{"compound": "Ti3CN2", "space_group": "Immm, No. 71", "system": "(001) in-plane biaxial strain of -1.6%", "method": "DFT (PBE)", "density of states N(E) averaged over approximately EF ± 0.2 eV [states/eV per atom]": 0.354, "total energy per atom referenced to zero strain [meV/atom]": 9.722, "average in-plane stress (tensile positive) [GPa]": -10.07}
{"compound": "Se", "space_group": "C2/m", "experiment": "Se (granular): density 4.8 g/cm³", "method": "PBE+D3(BJ)", "lattice parameter a [angstrom]": 6.727, "lattice parameter b [angstrom]": 3.795, "c [angstrom]": 5.162, "ρ [g/cm3]": 5.972, "mean nearest-neighbour (NN) spacing [angstrom]": 2.665, "conventional unit cell angle β [degrees]": 91.18}
{"compound": "RuCoNi2B4", "space_group": "Pm, No. 6", "method": "DFT (PBEsol)", "calculated electronic band gap [eV]": 0.00}
{"compound": "hafnium silicate (HfSiO4)", "space_group": "C2/m, No. 12", "method": "HSEsol", "calculated smallest direct gap [eV]": 6.525}
{"compound": "ordered Zr0.5Ti0.5Se2", "space_group": "P2/m, No. 10", "system": "(100)-plane biaxial strain: +3%, cell clamped out of plane", "method": "PBE+D3(BJ)", "total energy per atom referenced to zero strain [meV/atom]": 15.44, "average in-plane stress (tensile positive) [GPa]": 3.610}
{"compound": "theta-Ga2Cu", "method": "DFT (PBE)", "density of states N(E) averaged over approximately EF ± 0.2 eV [states/eV per atom]": 0.353, "average vF [10⁵ m/s]": 10.68}
{"compound": "ordered In0.75Ga0.25Te", "space_group": "I422, No. 97", "system": "(110) in-plane biaxial strain of +3%", "method": "r2SCAN meta-GGA", "total energy per atom referenced to zero strain [meV/atom]": 9.190, "average in-plane stress (tensile positive) [GPa]": 1.468}
{"compound": "rhombohedral bismuth ferrite", "system": "(0001) in-plane biaxial strain of -1.2%", "method": "SevenNet-0 (machine-learned potential)", "total energy per atom referenced to zero strain [meV/atom]": 2.328, "average in-plane stress (tensile positive) [GPa]": -2.393}
{"compound": "Mn2Co3Ni3", "space_group": "P-4m2", "system": "+2% uniaxial strain along [001], other dimensions held", "method": "DFT (PBE)", "total magnetic moment per atom [Bohr magnetons per atom]": 1.36}
{"compound": "LiHgC12", "space_group": "P6/mmm, No. 191", "method": "r2SCAN meta-GGA", "E_f [eV/atom]": -0.09}
{"compound": "Sr2OI2", "space_group": "Ibam, No. 72", "system": "(100)-plane biaxial strain: +1%, cell clamped out of plane", "method": "HSE06@PBE", "remark": "doubtful: the step to a band edge, which was taken from another method's bands, may not hold here", "calculated electronic band gap [eV]": 4.29}
{"compound": "MgCuO2", "space_group": "P4mm", "method": "r²SCAN+rVV10", "density of states N(E) averaged over approximately EF ± 0.2 eV [states/eV per atom]": 0.175, "average vF [10⁵ m/s]": 6.523}
{"compound": "Sn4S4Se3Te", "space_group": "P3m1, No. 156", "system": "ε = +2% along [11-20], all other strain components zero", "method": "PBE+D3(BJ)", "density of states N(E) averaged over approximately EF ± 0.4 eV [states/eV per atom]": 0.159, "total energy per atom referenced to zero strain [meV/atom]": 2.866, "uniaxial stress (+ tensile, − compressive) [GPa]": 1.896}
{"compound": "Co2Al3", "space_group": "R-3m, No. 166", "method": "DFT (PBEsol)", "E_f [eV/atom]": -0.23}
{"compound": "B-niobium pentoxide", "space_group": "C2/c, No. 15", "experiment": "Nb2O5 (α): electron mass 4 m_e (oxygen-deficient, n-type, Seebeck effect)", "method": "BLYP", "electron effective mass [mₑ]": 1.25}
{"compound": "GeTeO4", "space_group": "Cmmm, No. 65", "method": "MACE-MPA-0 (machine-learned potential)", "VRH shear modulus G [GPa]": 60.08, "Young's modulus (Voigt–Reuss–Hill average) [GPa]": 160.6, "Poisson's ratio (Voigt–Reuss–Hill average)": 0.337, "longitudinal acoustic velocity (polycrystalline average) [km s⁻¹]": 6.392, "speed of sound (shear waves, polycrystal) [km s⁻¹]": 3.174, "elastic Debye temperature θD [K]": 459.9}
{"compound": "nickel (Ni)", "space_group": "I4/mmm, No. 139", "experiment": "Ni (fcc, Fm-3m): ordered moment 0.6 μB (for Ni, 0 K, neutron diffraction)", "method": "DFT-LDA", "highest spin magnetic moment among all atomic sites [μ_B]": 0.000}
{"compound": "wurtzite tin carbide", "system": "(0001) in-plane biaxial strain of +1.5%", "method": "PW91", "electron effective mass [mₑ]": 0.07}
{"compound": "hexagonal tungsten mononitride", "space_group": "P-6m2, No. 187", "experiment": "volume 10.23 Å³/atom (diffraction)", "method": "DFT (PBEsol)", "average volume per atom [Å³ per atom]": 10.1}
{"compound": "CsCNS", "space_group": "Pnma, No. 62", "experiment": "volume 26.31 Å³/atom (diffraction)", "method": "DFT (PBEsol)", "average volume per atom [Å³ per atom]": 25.6}
{"compound": "AlIn3Sb2Bi2", "space_group": "Fmm2, No. 42", "system": "under uniaxial strain of -2% in the [010] direction", "method": "MACE-MPA-0 (machine-learned potential)", "remark": "doubtful: it relaxed to a cell whose proportions differ from the given one's by over 8%", "total energy per atom referenced to zero strain [meV/atom]": 0.763, "uniaxial stress (+ tensile, − compressive) [GPa]": -0.386}
{"compound": "WSiAs", "space_group": "P4/nmm, No. 129", "method": "r2SCAN meta-GGA", "incompressibility [GPa]": 178}
{"compound": "Pb2ZrSnO6", "space_group": "P4mm, No. 99", "method": "r2SCAN meta-GGA", "electron effective mass [mₑ]": 0.36}
{"compound": "ordered MnSe0.5Te0.5", "space_group": "P3m1, No. 156", "method": "DFT-LDA", "remark": "not the ground state; doubtful: it includes the strain energy of another functional's geometry", "E_f [eV/atom]": 0.35}
{"compound": "WReS2Te2", "space_group": "Pm, No. 6", "method": "DFT (PBE)", "density of states N(E) averaged over approximately EF ± 0.4 eV [states/eV per atom]": 0.202}
{"compound": "Sb2STe2", "system": "ultrathin sheet, strained +0.75% along both in-plane axes", "method": "LAK", "remark": "doubtful", "EA [eV]": 5.16}
{"compound": "Mn6Zn2BN", "space_group": "P4/mmm, No. 123", "method": "MACE-MPA-0 (machine-learned potential)", "lowest q = 0 optical phonon frequency ν_opt (minus sign if imaginary) [cm^-1]": 108.1}
{"compound": "Sr2HfSnO6", "space_group": "Fm-3m", "method": "rVV10", "remark": "doubtful", "reciprocal of the direction-averaged inverse hole effective mass [mₑ]": 1.182}
{"compound": "LaHg2", "space_group": "P6/mmm, No. 191", "system": "(0001) in-plane biaxial strain of -2%", "method": "DFT (PBEsol)", "remark": "doubtful", "total energy per atom referenced to zero strain [meV/atom]": 7.472}
{"compound": "SnBiSbS4", "system": "ultrathin sheet", "method": "HSE06@PBE", "remark": "doubtful", "IP [eV]": 6.08}
{"compound": "VSn3S8", "system": "sheet, +3% biaxial strain in its plane", "method": "SevenNet-0 (machine-learned potential)", "total energy per atom referenced to zero strain [meV/atom]": 14.06, "avg. in-plane σ2D (tension > 0) [N/m]": 1.857}
{"compound": "AlB5N6", "space_group": "R3, No. 146", "method": "GFN1-xTB (tight binding)", "electron effective mass [mₑ]": 2.09}